{"formula": "Sc3CoAu2", "sg": "No. 123", "xc": "vdW-DF-C09", "calculated Eg [eV]": 0.0}
{"formula": "wurtzite LiBr", "sg": "No. 186", "case": "P = 4.5 GPa", "experiment": "LiBr (Fm-3m) at ambient pressure: band gap = 7.6 eV", "xc": "DFT (LDA)", "calculated Eg [eV]": 5.2}
{"formula": "Ge3Cl4Br2", "sg": "No. 164", "xc": "HSEsol", "calculated Eg [eV]": 3.2}
{"formula": "Te2Se", "sg": "P63mc", "case": "+3% uniaxial strain along [0001], other dimensions held", "xc": "revM11", "calculated Eg [eV]": 4.4}
{"formula": "Nb2MoO8", "sg": "Cmm2", "case": "at 7.5 GPa", "xc": "DD-RSH-CAM", "calculated Eg [eV]": 3.2}
{"formula": "Mo3NbCN3", "sg": "No. 38", "xc": "DFT-r2SCAN", "calculated Eg [eV]": 0.0}
{"formula": "CsAlS2", "sg": "No. 15", "xc": "GW (G0W0 from HSE06)", "calculated Eg [eV]": 5.7}
{"formula": "VFeCoPt", "sg": "No. 47", "xc": "PBEsol+SOC", "remark": "doubtful", "calculated Eg [eV]": 0.0}
{"formula": "C6H2B2Cl2Te4", "sg": "No. 2", "case": "P = 2 GPa", "xc": "GW (G0W0 from PBEsol)", "calculated Eg [eV]": 2.8}
{"formula": "PbSrNBr", "sg": "R3m", "xc": "DFT-HSE06", "calculated Eg [eV]": 2.4}
{"formula": "Ru3Ir2NiAl2", "sg": "No. 123", "xc": "DFT-HSE06", "calculated Eg [eV]": 0.0}
{"formula": "Ba2UAu2S5", "sg": "No. 12", "xc": "DFT-r2SCAN", "remark": "doubtful: the cell isn't fully relaxed", "calculated Eg [eV]": 0.7}
{"formula": "Sn2Cd3SeTe4", "sg": "No. 8", "xc": "M06-SX", "calculated Eg [eV]": 1.2}
{"formula": "ZrCl2", "sg": "Fmm2", "xc": "DFT (LDA)", "calculated Eg [eV]": 0.8}
{"formula": "ordered Ge1.5Si0.5C", "sg": "No. 44", "xc": "DFT-PBEsol", "calculated Eg [eV]": 0.0}
{"formula": "CsPbBr3", "sg": "P4/mbm", "case": "-3% uniaxial strain along [001]", "xc": "WC", "calculated Eg [eV]": 1.8}
{"formula": "Zn5HgS4Se2", "sg": "No. 156", "xc": "DFT-r2SCAN", "calculated Eg [eV]": 1.2}
{"formula": "CaH2", "sg": "No. 129", "xc": "optB86b-vdW", "calculated Eg [eV]": 2.9}
{"formula": "Cu4FeSi2S7", "sg": "C2", "xc": "PBE0-1/3", "remark": "not the ground state", "calculated Eg [eV]": 3.9}
{"formula": "β-Li3N", "case": "+4.5% shear deformation between [11-20] and [1-100]", "experiment": "unstrained Li3N (P6/mmm): band gap = 2.2 eV (300 K)", "xc": "DFT-HSE06", "calculated Eg [eV]": 2.2}
{"formula": "VPd6Au2", "sg": "No. 12", "case": "+1.5% shear deformation between [001] and [010]", "xc": "DFT-HSE06", "calculated Eg [eV]": 0.0}
{"formula": "C10HgMn2O10", "sg": "No. 2", "case": "+4.5% equibiaxial strain in (010), other strain components zero", "xc": "DFT-HSE06", "calculated Eg [eV]": 3.7}
{"formula": "TiBr2I2", "sg": "No. 65", "xc": "vdW-DF2", "calculated Eg [eV]": 0.2}
{"formula": "As2Sb2S3Te3", "sg": "No. 10", "xc": "TPSS", "calculated Eg [eV]": 0.0}